Simulation summary

B4 Co1 Fe4 Mn3 (Amm2) by r2SCAN → cell volume per atom 9.4 A^3/atom
AgCo2AlTe4 (I-42m) by HSE06 (remark: not the ground state; doubtful: it relaxed to a cell whose proportions differ from the given one's by over 8%) → cell volume per atom 26.1 A^3/atom
Al2 Fe1 Rh1 (P4/mmm) by SevenNet-0 (machine-learned potential) → cell volume per atom 12.7 A^3/atom
Ba1 Ca1 Hg1 P2 (P1), P1 configuration, 57% heteroatomic pairs by r2SCAN → cell volume per atom 27.1 A^3/atom
orthorhombic NiGe, under uniaxial strain of -0.5% in the [001] direction by r2SCAN → cell volume per atom 13.2 A^3/atom; vs experimental value: unstrained NiGe (Pnma): volume = 13.40 Å³/atom (diffraction)
Au1 Ti2 V1 (P42/mmc) by HSE06 → cell volume per atom 15.5 A^3/atom
Cr2 Mo1 N2 Nb1 (P4mm), -0.5% isotropic strain within the (001) plane by SevenNet-l3i5 (machine-learned potential) → cell volume per atom 11.1 A^3/atom
In1 Si1 Te3 (P-31m), -0.5% isotropic strain within the (0001) plane by SevenNet-l3i5+D3(BJ) (machine-learned potential) → cell volume per atom 30.5 A^3/atom
Ca3 O3 Ta2 Te4 (P63) by r2SCAN → cell volume per atom 23.2 A^3/atom
Pt1 Y2 (Pnma), -1% isotropic strain within the (100) plane by r2SCAN → cell volume per atom 25.0 A^3/atom
Hf1 N4 V1 Zr2 (C2), FM by HSE06 → cell volume per atom 11.3 A^3/atom
Br2 Cl4 Rb2 Te1 (I4/mmm), under uniaxial strain of +1.6% in the [110] direction by r2SCAN → cell volume per atom 32.3 A^3/atom
C1 Co3 Cu1 Lu1 (P6/mmm), under uniaxial strain of +1.6% in the [0001] direction by r2SCAN → cell volume per atom 11.8 A^3/atom
rock-salt InAs (Fm-3m), under 2 GPa pressure by SevenNet-0 (machine-learned potential) → cell volume per atom 23.0 A^3/atom; vs experimental value: InAs (F-43m) at ambient pressure: volume = 27.79 Å³/atom (diffraction)
As1 B1 Ti2 (Cmcm) by HSE06 → cell volume per atom 13.8 A^3/atom
FeCo2Ga4 (I4/mmm) by PET-OMat-S (machine-learned potential) → cell volume per atom 13.4 A^3/atom
ordered GeS0.25Se0.25Te0.5 (Cmmm) by revTPSS → cell volume per atom 23.7 A^3/atom
Al4 Ir1 Rh3 (P4/mmm), under 2.5 GPa pressure by HSE06 → cell volume per atom 13.0 A^3/atom
Hg6 S4 Se1 Te1 (P3m1), under uniaxial strain of -3% in the [11-20] direction by LDA → cell volume per atom 26.5 A^3/atom
Cu2ZnSiS4 (Pmn21), -0.75% uniaxial strain along [001] by HSE06 → cell volume per atom 18.2 A^3/atom; vs experimental value: unstrained Cu2ZnSiS4 (Pmn21): volume = 18.26 Å³/atom (296 K, diffraction)
TiBi2FeO6 (R-3), -3% biaxial strain in the (0001) plane by PET-OMat-S (machine-learned potential) → cell volume per atom 12.6 A^3/atom
Ga6NP5 (P3m1) by r2SCAN → cell volume per atom 18.8 A^3/atom
Mo1 Se6 W2 (P-6m2), under 2 GPa pressure by HSE06+D3 → cell volume per atom 19.8 A^3/atom
Al3 Cu3 Pt1 (R3m) by r2SCAN → cell volume per atom 13.6 A^3/atom
Ca1 Sb2 Sc1 (I4/mmm), +2.4% isotropic strain within the (001) plane by LDA → cell volume per atom 27.2 A^3/atom
Cu2 Ni3 Zn3 (Immm) by SevenNet-l3i5 (machine-learned potential) → cell volume per atom 12.0 A^3/atom
ordered Cd0.2Zn0.8O (Immm) by SevenNet-l3i5 (machine-learned potential) → cell volume per atom 10.9 A^3/atom
stannite-type Cu2ZnGeS4, under uniaxial strain of +3% in the [001] direction by HSE06 → cell volume per atom 18.9 A^3/atom
Hf3AlN2 (Immm) by vdW-DF-cx → cell volume per atom 14.7 A^3/atom
Al4 Ru2 Ta1 Ti1 (P4mm) by PBEsol → cell volume per atom 15.5 A^3/atom
ordered AlSb0.5As0.5 (P-6m2) by BEEF-vdW → cell volume per atom 21.3 A^3/atom
ordered Sn0.5Ge0.2Si0.3 (R3m) by PBEsol → cell volume per atom 27.6 A^3/atom